Calculations on WMoSi4 [Cmme] with TPSS yield a mean atomic volume of 13 Å³ per atom.

Calculations on SnSi₇C₈ [Pm, No. 6] (+1.5% (001) biaxial strain, out-of-plane dimension fixed) with PBE (remark: doubtful) yield a me* of 0.37 m_e.

Experimentally, Pb0.8Sn0.2Se (alloy, Fm-3m) has a highest zone-centre phonon of 49 cm⁻¹ (film, 300 K, infrared reflectance). With PBEsol, we obtain for the lead tin selenide Pb₄SnSe₅ [I4/mmm, No. 139] (remark: without LO-TO splitting) a top zone-centre optical mode of 142 cm^-1.

With r2SCAN, we obtain for Li₂AsCl [P6̄m2, No. 187] (2 GPa) a mean atomic volume of 18 Å³ per atom.

With PBEsol, we obtain for cubic cesium hexafluoroaluminate (under uniaxial strain of -0.5% in the [110] direction) a lowest optical-branch frequency at the BZ center (negative for an imaginary mode) of -47.86 cm^-1, a mean high-frequency relative permittivity of 2.334 and a long-wavelength refractive index n∞ averaged over polarisation directions of 1.528.

Calculations on the barium titanium lead oxide Ba₂TiPbO₆ [Amm2, No. 38] ([100] axis strained by -4.5%, remaining dimensions unchanged) with PBEsol yield a hole conductivity effective mass (directional harmonic mean) of 0.740 m_e, a strain-induced change in total energy of 24.54 meV/atom and a uniaxial normal stress (compression negative) of -12.72 GPa.

With revTPSS, we obtain for Ti₈Si₅Ge₃ [Cm, No. 8] (4 GPa) a mean atomic volume of 15 Å³ per atom.

Calculations on intermetallic TaW₃ [Cmmm, No. 65] with PBEsol yield a formation energy of -0.1 eV/atom.

Calculations on TiGeO₄ [Cmmm, No. 65] (biaxial ε∥ = -1.6%, (001) plane) with optB88-vdW yield a strain-induced change in total energy of 6.289 meV/atom and a ⟨σ∥⟩ (tension positive) of -6.033 GPa.

Calculations on a sheet of WSTe with PBEsol (remark: doubtful) yield an ionization potential of 5.3 eV.

With PBE, we obtain for the aluminum tin oxide Al₂SnO₅ [P1̄, No. 2] a hole conductivity effective mass (directional harmonic mean) of 2.439 m_e.

Experiment gives Ti (P63/mmc) at ambient pressure a = 2.95, c = 4.683 Å (293 K). Experiment gives Ti (α, hexagonal, P63/mmc) at ambient pressure a density of 4.5 g/cm³. Calculations on α-titanium [P6₃/mmc, No. 194] (16 GPa) with PBEsol yield an a of 2.788 Å, a c lattice constant of 4.423 Å, a density of 5.340 g/cc, an average nearest-neighbor distance ⟨dNN⟩ of 2.735 Å, a shortest Ti–neighbor distance in the first coordination shell of 2.735 Å and a distance from titanium to the furthest atom in its first coordination sphere of 2.788 Å.